Computed values

Compound & Space group & Case & measured & Functional & Remark & Result \\
\hline
tetragonal GaInNa$_2$S$_4$ & I-4 & - & - & SevenNet-0 (machine-learned potential) & doubtful: it relaxed to a cell whose proportions differ from the given one's by over 8% & bulk elastic modulus 32 GPa \\
hexagonal Ag$_5$Al(10-10) & P-62m & 17.1 Å slab & - & HSEsol & doubtful: it includes the strain energy of another functional's geometry & surface energy σ 1.11 J/m² \\
monoclinic CaCuScSe$_3$(010) & P2$_1$/m & 7.7 Å slab & - & optB88-vdW & - & electron affinity χ 3.56 eV \\
monoclinic AlAs$_5$Ga$_4$ & Cm & - & - & DFT-PBEsol & without LO-TO splitting & ω$_{max}$(Γ) 359 1/cm \\
trigonal CoO$_6$RuSr & P312 & - & - & DFT-r2SCAN & - & cell parameter a 5.030 Å; lattice parameter c 5.300 Å \\
Sr2AlNbO6 & Fm-3m & Hg substituting for Al, 1 in 4 & - & AM05 & doubtful & net spin magnetisation per cell 1 μB; maximum spin magnetic moment on a single atom 0.237 μB \\
tetragonal HgSe$_2$Zn & I-42d & substitutional silver impurity at the zinc site, 1 in every 8 substituted & - & DFT-HSE06 & doubtful: it includes the strain energy of another functional's geometry & ΔE$_{sub}$ 2.26 eV \\
orthorhombic Ga$_6$Ni$_5$(001) & Immm & 11.9 Å slab & - & DFT-PBEsol & - & electron work function 4.75 eV \\
rhombohedral MgO$_8$Zn$_7$ & R3m & substitutional aluminum impurity at the zinc site (site 1 of 7), 1 in every 21 substituted & - & PBEsol+U & - & calculated energy gap between occupied and unoccupied states 0.000 eV \\
monoclinic B$_3$Ga$_{10}$Mg$_2$N$_3$P$_{12}$ & Cm & distant dopant pair & - & DFT-r2SCAN & doubtful & net spin magnetisation per cell 0.498 μB; maximum spin magnetic moment on a single atom 0.058 μB \\
WRh2 & Fmmm & - & - & DFT-HSE06 & - & calculated band gap E$_g$ 0.00 eV \\
orthorhombic Cl$_4$F$_3$HK$_2$V$_2$ & Fmmm & - & - & DFT-r2SCAN & doubtful: it includes the strain energy of another functional's geometry & enthalpy of formation -2.16 eV atom⁻¹ \\
Bi2SbTe & R-3m & - & - & DFT (LDA) & doubtful: it relaxed to a cell whose proportions differ from the given one's by over 8% & volume 31.4 Å3/atom \\
HfZrTi2N4 & P4mm & Nb substituting for Ti (site 2 of 2), 1 in 8 & - & DFT-r2SCAN & - & cell parameter a 3.134 Å; lattice parameter c 8.855 Å; mean dopant-site bond length (CN = 6) 2.255 Å; relative change in mean atomic volume 0.622 % \\
rhombohedral B$_2$GeMgO$_6$ & R-3 & - & - & SevenNet-l3i5 (machine-learned potential) & - & Hill-averaged shear modulus G$_H$ 91.06 GPa; aggregate Young's modulus Y (VRH) 226.6 GPa; C$_{11}$ 367.6 GPa; C$_{12}$ 104.2 GPa; C$_{13}$ 62.64 GPa; C$_{33}$ 202.9 GPa \\
tetragonal Ir$_4$SiZn$_3$ & I4/mmm & - & - & optPBE-vdW & - & average DOS within approximately ±0.4 eV of the Fermi level 0.308 states/eV per atom \\
Hf5GaSb3 & P63/mcm & Bi substituting for Sb, 1 in 12 & - & MS0 & - & average DOS within approximately ±0.4 eV of the Fermi level 0.405 states/eV per atom \\
tetragonal CMgScZr$_2$ & P4/mmm & substitutional manganese impurity at the magnesium site, 1 in every 8 substituted & - & r2SCAN+rVV10 & - & ΔE$_{sub}$ 0.23 eV \\
cubic BaO$_3$Sn & Pm-3m & - & band gap 3.17 eV (cubic perovskite, single crystal, 5 K, optical absorption) & DD-r2SCANH & - & calculated widest gap in the density of states around E$_F$ 3.563 eV; calculated energy gap between occupied and unoccupied states 3.563 eV \\
tetragonal Al$_4$La$_2$MgZn$_3$ & P-4m2 & neutral aluminum vacancy defect (site 3 of 3), 30-atom host supercell & - & DFT-r2SCAN & - & average DOS within approximately ±0.4 eV of the Fermi level 0.396 states/eV per atom \\
MgHf3Pd12 & P4/mmm & Co substituting for Pd (site 1 of 5), 1 in 24 & - & DFT-r2SCAN & doubtful & average DOS within approximately ±0.4 eV of the Fermi level 0.274 states/eV per atom \\
monoclinic NbPd$_8$Ti$_2$(001) & C2/m & 18.0 Å slab & - & DFT-HSE06 & doubtful: it includes the strain energy of another functional's geometry & surface energy σ 1.84 J/m² \\
hexagonal Ni$_3$Sn & P6$_3$/mmc & - & - & HISS & - & average DOS within approximately ±0.4 eV of the Fermi level 0.337 states/eV per atom \\
InSbSnS & R3m & (11-20) surface, 4.8 Å film & - & DFT-HSE06 & - & calculated minimum direct energy gap 1.941 eV \\